First-principles data

With optB88-vdW, we obtain for the (11-20) surface of Si2CGe (P3m1) (3.5 Å film) an E_vac − E_CBM of 4.68 eV. Calculations on the (100) face of tetragonal Cd3 S1 Se2 (I-4m2) (6.5 Å thick) with r2SCAN meta-GGA yield an E_vac − E_CBM of 4.01 eV. Calculations on a 2D sheet of Ga1 S1 with HSE06@PBE yield an E_vac − E_CBM of 3.42 eV. Calculations on the (001) face of orthorhombic O5 Sn2 Zn1 (Cmcm) (5.1 Å thick) with DFT (PBEsol) yield an E_vac − E_CBM of 5.97 eV. Calculations on the (100) face of monoclinic Al4 F3 N3 (C2) (4.1 Å thick) with DFT (PBE) yield an E_vac − E_CBM of 4.01 eV. Calculations on the (110) surface of Cd2V2O7 (C2/m) (16.6 Å film) with vdW-DF yield an E_vac − E_CBM of 4.60 eV. Calculations on a 2D sheet of monoclinic S4 Sn1 Zr1 (P2/m) (N = 4 layers) with PBE+D3(BJ) yield an E_vac − E_CBM of 6.39 eV. With DFT-LDA, we obtain for a 2D sheet of Al1 In1 S1 Se1 (remark: doubtful) an E_vac − E_CBM of 3.75 eV. Calculations on a 2D sheet of monoclinic Mo1 S1 Se1 (Pm) (1 layer thick) with HSE06@PBE (remark: doubtful) yield an E_vac − E_CBM of 3.96 eV. With rSCAN, we obtain for a 2D sheet of As2 Te3 an E_vac − E_CBM of 4.26 eV. Calculations on the (001) face of B1 MgS (10.4 Å thick) with MS2 yield an E_vac − E_CBM of 2.31 eV. Calculations on a 2D sheet of orthorhombic GeS (Pnma) (N = 3 layers) with rev-vdW-DF2 yield an E_vac − E_CBM of 3.75 eV. Experimentally, GeS (Pnma) has an electron affinity of 4.11 eV (photoemission ionisation energy minus band gap). Calculations on the (001) face of tetragonal CaWO4 (5.8 Å thick) with DFT (PBE) yield an E_vac − E_CBM of 3.28 eV. Calculations on the (0001) surface of GaAlO3 (R-3) (17.9 Å film) with HSE06@PBE yield an E_vac − E_CBM of 2.57 eV. With r2SCAN meta-GGA, we obtain for the (010) face of monoclinic S4 Ti1 Zr1 (P21/m) (7.3 Å thick) an E_vac − E_CBM of 5.07 eV. With PBE0@PBE, we obtain for a neutral Te vacancy in a sheet of InTe (36-atom cell) (remark: doubtful) an E_vac − E_CBM of 4.08 eV.